DFT results

We ran BEEF-vdW on Ga3NiRh2Zr3(10-10) surface (P-62m, #189) (6.2 Å slab) (remark: doubtful: it includes the strain energy of another functional's geometry) and found that its surface formation energy is 2.0 J/m^2.

We ran HISS on a neutral Pt vacancy (V_Pt) (site 2 of 4) in AlPt9Ta2 (P4/mmm, #123) (24-atom supercell) and found that its electronic DOS in a window of about ±0.4 eV centered on the Fermi energy is 0.352 states/eV per atom.

We ran r2SCAN+rVV10 on double perovskite TiNiLa2O6(010) surface (11.1 Å slab) and found that its surface formation energy is 1.5 J/m^2.

We ran HSE06 hybrid DFT on a neutral Y vacancy (V_Y) in Al3Zn2NiY3 (P-62m, #189) (27-atom supercell) and found that its electronic DOS in a window of about ±0.4 eV centered on the Fermi energy is 0.501 states/eV per atom.

We ran DFT (PBEsol) on the (10-10) surface of Mg6PtAg2 (P-3m1) (16.2 Å film) (remark: doubtful: the cells may differ in a second way, such as a distortion that only some of them made, so their differences needn't come from the stated change) and found that its electronic DOS in a window of about ±0.2 eV centered on the Fermi energy is 0.419 states/eV per atom.

When neutral H in an interstitial position (H_i) in ZrHf6N7 (C2/m, #12) (42-atom supercell, referenced to the pure elements) is calculated with HSE06 hybrid DFT (remark: doubtful: it includes the strain energy of another functional's geometry), the formation energy is 1.3 eV.

When a Sn dopant on a Pb site (Sn_Pb) in Pb6YSr (Fm-3m, #225) (sublattice concentration 1/24) is calculated with optB88-vdW (remark: doubtful), the electronic DOS in a window of about ±0.4 eV centered on the Fermi energy is 0.433 states/eV per atom.

We ran DFT (PBEsol) on Cs2HgClBr3 (Immm) and found that its aggregate shear-wave velocity VS is 1.060 km/s and its Debye temperature ΘD from the average sound velocity is 106.1 K.

When kieserite-type H2NiSeO5 is calculated with PBEsol+DMFT, the largest lasting magnetic moment of any d shell in the paramagnetic regime is 1.872 μ_B and the largest unscreened (instantaneous) d-shell local moment is 1.908 μ_B.

We ran v2-sregTM on Ga2AuIrLa(100) surface (P4/nmm, #129) (4.3 Å slab) and found that its electronic DOS in a window of about ±0.2 eV centered on the Fermi energy is 0.468 states/eV per atom.

When Pt substituting for Pd (site 1 of 2) in Pd2In (Pnma) (1 in 16) is calculated with DFT (PBEsol), the electronic DOS in a window of about ±0.4 eV centered on the Fermi energy is 0.391 states/eV per atom.

We ran vdW-DF-cx on neutral Co on the Al site (Co_Al) in Al3CoY3Si2 (P31m, #157) (27-atom supercell, referenced to the pure elements) (remark: doubtful: it includes the strain energy of another functional's geometry) and found that its formation energy is 1.2 eV.

When SrBaTe2 (R3m, #160) is calculated with r2SCAN+D4, the E_form is -2.0 eV/atom.

We ran r2SCAN meta-GGA on PtAg (R-3m) and found that its a is 2.795 angstrom, its c lattice constant is 28.40 angstrom, its ρ is 15.71 g/cm3, its average nearest-neighbor distance is 2.795 angstrom and its shortest interatomic distance d_min is 2.795 angstrom.

We ran r2SCAN meta-GGA on the (11-20) surface of Mg4Pd2GaAl (P-6m2) (10.9 Å film) and found that its average nearest-neighbor distance is 2.654 angstrom, its separation of the film's two opposite outermost atomic planes is 9.054 angstrom and its shortest interatomic distance d_min is 2.404 angstrom.

We ran r2SCAN meta-GGA on an I dopant on a Se site (I_Se) (site 2 of 3) in Zn4Cd2S3Se3 (Pm, #6) (sublattice concentration 1/6) and found that its a is 7.061 angstrom, its b-axis length is 3.997 angstrom, its c lattice constant is 10.10 angstrom, its average distance from the impurity site to the 4 nearest atoms is 2.937 angstrom and its volumetric strain based on volume per atom is 3.466 %.

We ran HSE06 hybrid DFT on MnCr5(110) surface (C2/m, #12) (10.6 Å slab) and found that its electron work function is 3.9 eV.

When FeCaO2Cl(100) surface (C2/m, #12) (18.7 Å slab) is calculated with HSE06 hybrid DFT (remark: not the ground state), the electron affinity is 4.7 eV.

We ran DFT (PBEsol) on GaRuZrSc(110) surface (P4mm, #99) (9.2 Å slab) and found that its electronic DOS in a window of about ±0.2 eV centered on the Fermi energy is 0.673 states/eV per atom.

Measurements on ZnSe (F-43m) find a shear modulus of 28.5 GPa (polycrystal), a Poisson's ratio of 0.29, a longitudinal speed of sound of 4.27 km/s (298 K), a transverse speed of sound of 2.46 km/s and a Debye temperature of 273 K (from elastic constants, from measured elastic constants). Measurements on ZnSe (zincblende, F-43m) find a Young's modulus of 67 GPa. We ran DFT (PBEsol) on zinc(II) selenide (Cmc21, #36) and found that its G_VRH is 28.14 GPa, its Young's modulus E in the Hill approximation is 73.76 GPa, its νH is 0.310, its longitudinal wave velocity of the polycrystalline aggregate is 4.370 km/s, its aggregate shear-wave velocity VS is 2.292 km/s and its Debye temperature ΘD from the average sound velocity is 270.9 K.

We ran r2SCAN meta-GGA on a neutral F self-interstitial (F_i) in HgLiCsF6 (P312, #149) (27-atom supercell) and found that its max. displacement of host atoms is 2.058 angstrom.

When SnY2C(11-20) surface (P63/mmc, #194) (5.4 Å slab) is calculated with r2SCAN meta-GGA, the electron work function is 2.8 eV.

We ran HSE06 hybrid DFT on Fe substituting for Ga in TlSe-type InGaTe2 (I4/mcm) (1 in 8) and found that its maximum local spin moment is 3.528 μ_B.

We ran PET-OMAD-S (machine-learned potential) on neutral Pt on the Ag site (Pt_Ag) (next to 2 Ag and 10 Pt) in Ag3Pt13 (Amm2, #38) (in the platinum-rich limit, using a cell of 32 atoms) and found that its formation energy is 0.1 eV.